{"formula": "orthorhombic tin(II) oxide", "sg": "Pmn2_1", "case": "nanosheet, 3 ML", "xc": "HSE06@PBE", "ionization energy [eV]": 5.59, "experimental value": "SnO (P4/nmm): ionisation energy 4.65 eV (film, p-type, measured in air, photoelectron spectroscopy in air)"}
{"formula": "monoclinic Ge2 Se1 Te1", "sg": "Cm", "case": "(010) surface plane, 12.1 Å thick", "xc": "HSE06@PBE", "ionization energy [eV]": 5.07}
{"formula": "rhombohedral dicesium oxide", "sg": "R-3m", "case": "(11-20) surface plane, 8.5 Å thick", "xc": "PBE", "ionization energy [eV]": 2.04}
{"formula": "monoclinic yttrium orthoniobate", "sg": "P2/c", "case": "(001) surface plane, 7.9 Å thick", "xc": "r2SCAN", "ionization energy [eV]": 7.49}
{"formula": "trigonal Pt4 S7 Se1", "sg": "P3m1", "case": "nanosheet, 3 ML", "xc": "PBE+D3(BJ)", "remark": "doubtful", "ionization energy [eV]": 5.50}
{"formula": "monoclinic Ge1 Si1", "sg": "C2/c", "case": "(001) surface plane, H-passivated thin film, t = 9.6 Å", "xc": "r2SCAN", "ionization energy [eV]": 4.48}
{"formula": "In2Ga2PAs3", "sg": "R3m", "case": "(11-20) surface, 8.2 Å film", "xc": "LDA", "ionization energy [eV]": 5.22}
{"formula": "rhombohedral Sb2 Se1 Te2", "sg": "R3m", "case": "nanosheet, 1 monolayer", "xc": "LDA", "remark": "doubtful", "ionization energy [eV]": 5.09}
{"formula": "MgZnO2", "sg": "Pmn21", "case": "(100) surface, 6.6 Å film", "xc": "PBE+D3(BJ)", "ionization energy [eV]": 5.66}
{"formula": "LiSi2N3", "case": "(110) film, about 9 Å thick (on the ordered crystal's own axes), with Ag for the outermost Li", "xc": "PBE0@PBE", "ionization energy [eV]": 6.08}
{"formula": "trigonal La1 Lu1 O6 Y2", "sg": "P3m1", "case": "(11-20) surface plane, 3.7 Å thick", "xc": "PBEsol", "ionization energy [eV]": 4.54}
{"formula": "monoclinic Be3 Mg1 O4", "sg": "Cm", "case": "(010) surface plane, 5.7 Å thick", "xc": "PBE", "ionization energy [eV]": 6.01}
{"formula": "Al1 Ga1 N2", "case": "(11-20) slab, approx. thickness 8 Å, In instead of the outermost Ga", "xc": "PBE", "ionization energy [eV]": 5.17}
{"formula": "WSSe", "case": "sheet", "xc": "PBE", "remark": "doubtful", "ionization energy [eV]": 5.03}
{"formula": "tetragonal aluminum orthotantalate", "sg": "I4_1md", "case": "(110) surface plane, 6.9 Å thick", "xc": "LAK", "ionization energy [eV]": 8.36}
{"formula": "monoclinic In4 S2 Se1 Te1", "sg": "Pm", "case": "nanosheet, 1 monolayer", "xc": "rev-vdW-DF2", "remark": "doubtful", "ionization energy [eV]": 5.76}
{"formula": "orthorhombic As3 Ga5 P2", "sg": "Imm2", "case": "(100) surface plane, 3.9 Å thick", "xc": "r2SCAN", "ionization energy [eV]": 5.60}
{"formula": "monoclinic Bi1 Sb1 Se1 Te2", "sg": "C2/m", "case": "nanosheet, 2 ML", "xc": "PBE+D3", "ionization energy [eV]": 5.10}
{"formula": "cuprite (red copper oxide)", "case": "(111) surface plane, 9.8 Å thick", "xc": "LDA", "ionization energy [eV]": 5.27, "experimental value": "ionisation energy 5.78 eV ((111) face, 90 K, 6 eV laser photoemission)"}
{"formula": "quartz (silicon(IV) oxide)", "sg": "P3_221", "case": "(0001) surface plane, 7.4 Å thick", "xc": "PBE", "ionization energy [eV]": 8.42, "experimental value": "SiO2 (amorphous): ionisation energy 9.4 eV"}
{"formula": "VNbO4", "sg": "Imm2", "case": "(100) surface, 8.0 Å film", "xc": "r²SCAN+rVV10", "ionization energy [eV]": 4.74}
{"formula": "4H-gallium monoselenide", "case": "nanosheet, 3 ML", "xc": "r²SCAN+D3(BJ)", "ionization energy [eV]": 5.57, "experimental value": "GaSe (phase not stated): ionisation energy 5.4 eV"}
{"formula": "Pb2SeTe", "sg": "R-3m", "case": "(11-20) surface, 9.0 Å film", "xc": "HSEsol", "ionization energy [eV]": 5.25}
{"formula": "monoclinic Sb4 Se1 Te5", "sg": "C2/m", "case": "nanosheet, 1 monolayer", "xc": "r²SCAN+D3(BJ)", "ionization energy [eV]": 5.01}